Computed values

Ta2O5 (Pmmn), uniaxially strained by +2% along [001] | r²SCAN | volume: 14.0 Å³ per atom; vs lab value: unstrained Ta2O5 (Pmmm): volume = 12.73 Å³/atom (diffraction)
Nb4Mo3Pt (Pmmm), ε_biax = +4.5% in the (001) plane | PBEsol | lowest optical phonon at the zone centre (negative if imaginary): 72.07 cm⁻¹
coloradoite (HgTe), ε_biax = -1.5% in the (001) plane | LDA | lowest optical phonon at the zone centre (negative if imaginary): 117.9 cm⁻¹
GeSi2 (Imma), ε_biax = -2% in the (001) plane | GFN1-xTB (tight binding) | energy relative to the unstrained cell: 7.475 meV/atom | mean in-plane stress, positive in tension: -2.689 GPa
GaAl3As4 (P-43m), +3% biaxial strain in the (001) plane | PET-OMat-S+D3(BJ) (machine-learned potential) | volume: 23.5 Å³ per atom
ZrMoS4 (R3m) | rVV10 | volume: 20.4 Å³ per atom
Pt2AuZn3 (P4/mmm), under 3 GPa pressure | MACE-MPA-0 (machine-learned potential) (remark: without LO-TO splitting) | highest zone-center phonon: 190 cm⁻¹
Ge2Sn5C (Amm2) | r2SCAN+SOC | density of states within about 0.4 eV of the Fermi level: 0.327 states/eV per atom